hcp Sc [P63/mmc] by vdW-DF2 => bulk elastic modulus 54 GPa [experiment: bulk modulus 56.6 GPa (CRC Handbook value)]
rhodochrosite (CMnO3) by vdW-DF-cx, Reuss's bound, as under hydrostatic pressure => bulk elastic modulus 100 GPa [experiment: bulk modulus 107 GPa]
chalcopyrite CuGaS2 [I-42d] by r²SCAN, Reuss's bound at 300 K => bulk elastic modulus 82 GPa [experiment: bulk modulus 96 GPa (chalcopyrite)]
hexagonal SZn by MS2 => bulk elastic modulus 80 GPa [experiment: bulk modulus 76.4 GPa (single crystal)]
pyrite FeS2 by PBEsol, Reuss's bound at 300 K, on the crystal relaxed again in that => bulk elastic modulus 176 GPa [experiment: bulk modulus 147.9 GPa (pyrite, single crystal, 298 K, derived from single-crystal elastic constants)]
hcp Tb [P63/mmc] by PBEsol => bulk elastic modulus 42 GPa [experiment: bulk modulus 40.7 GPa]
delta′-Al3Li by HSE06 => bulk elastic modulus 68 GPa
P12PrRu4 [Im-3] by HSE06+D3 => bulk elastic modulus 202 GPa [experiment: bulk modulus 207 GPa (filled skutterudite)]
Ni [Fm-3m] by rev-vdW-DF2 => bulk elastic modulus 211 GPa [experiment: bulk modulus 176 GPa (fcc, polycrystal)]
Ga5Gd3O12 [Ia-3d] by rev-vdW-DF2 => bulk elastic modulus 160 GPa [experiment: bulk modulus 168 GPa (garnet, single crystal, from measured elastic constants, Brillouin scattering)]
cubic SeZn by HSE06 => bulk elastic modulus 62 GPa [experiment: bulk modulus 62 GPa (zincblende, ultrasonic)]
wurtzite InN [P63mc] by PET-MAD, Reuss's bound at 300 K, on a structure that the potential relaxed and DFT didn't => bulk elastic modulus 135 GPa [experiment: bulk modulus 125.5 GPa (wurtzite, X-ray diffraction)]